{"formula": "BiSbS3", "sg": "P21/m", "xc": "PBE+D3(BJ)", "CBM effective mass [m_0]": 0.21}
{"formula": "InS", "case": "sheet, uniaxial ΔL/L0 = +1.6% along the in-plane direction orthogonal to a shortest lattice vector", "xc": "HSE06+D3(BJ)-ATM", "E_vac − E_CBM [eV]": 4.21}
{"formula": "Al5BN6", "sg": "R3, rhombohedral", "xc": "PET-OMAD-S (machine-learned potential)", "cell volume per atom [Å3/atom]": 9.6}
{"formula": "B2 TiPt", "sg": "Pm-3m, cubic", "xc": "DFT-LDA", "cell volume per atom [Å3/atom]": 15.1, "measured": "volume = 16.26 Å³/atom (diffraction)"}
{"formula": "wurtzite ZnO", "xc": "PET-MAD-S 1.6 (machine-learned potential)", "cell volume per atom [Å3/atom]": 11.8, "measured": "volume = 11.90 Å³/atom (293 K, diffraction)"}
{"formula": "SrPbCuO3", "sg": "Imm2, orthorhombic", "case": "at 2.5 GPa", "xc": "DFT (PBE)", "density of electronic states g(E) within roughly 0.2 eV on either side of the Fermi level [states/eV per atom]": 0.124}
{"formula": "PdPtSn8", "sg": "C222, orthorhombic", "case": "+3% strain along [100], no Poisson relaxation", "xc": "DFT (PBEsol)", "remark": "doubtful", "density of electronic states g(E) within roughly 0.2 eV on either side of the Fermi level [states/eV per atom]": 0.397}
{"formula": "InCuO", "sg": "P2/c, monoclinic", "case": "uniaxially strained by +1.5% along [100]", "xc": "DFT (PBEsol)", "unit cell dimension a [Å]": 4.802, "b [Å]": 6.642, "lattice constant c [Å]": 6.557, "density ρ [g/cm3]": 6.356, "average nearest-neighbour interatomic distance [Å]": 1.977, "d_min(Cu–first shell) [Å]": 1.805}
{"formula": "CoNi2CuAl4", "sg": "Pmmm, orthorhombic", "xc": "DFT (PBEsol)", "density of electronic states g(E) within roughly 0.2 eV on either side of the Fermi level [states/eV per atom]": 0.472}
{"formula": "cubic perovskite BaRuO3", "xc": "DFT (PBE)", "E_f [eV per atom]": -1.74}
{"formula": "ordered Sn0.5Si0.5C", "sg": "P63mc, hexagonal", "case": "sheared by +4.5% between the [1-100] and [0001] axes", "xc": "revPBE", "calculated lowest direct band-gap energy E_dir [eV]": 2.444}
{"formula": "HfZrO4", "sg": "P-4m2", "xc": "DFT-LDA", "calculated lowest direct band-gap energy E_dir [eV]": 4.266}
{"formula": "Pt3Cd", "sg": "Pm-3m, cubic", "xc": "DFT (PBEsol)", "cell volume per atom [Å3/atom]": 15.8}
{"formula": "theta-Al2O3", "case": "uniaxially strained by +4.5% along [010]", "xc": "GLLB-SC", "hole conductivity effective mass (directional harmonic mean) [m_0]": 7.687}
{"formula": "Ba2HfNbO6", "sg": "P4/mmm", "xc": "LAK", "density of electronic states g(E) within roughly 0.2 eV on either side of the Fermi level [states/eV per atom]": 0.249}
{"formula": "TaCr3VN5", "sg": "Cm", "case": "+3.6% uniaxial strain along [010], other dimensions held", "xc": "DFT (PBEsol)", "average nearest-neighbour interatomic distance [Å]": 2.014, "d_min(Ta–first shell) [Å]": 2.088, "maximum first-shell bond length around tantalum [Å]": 2.152}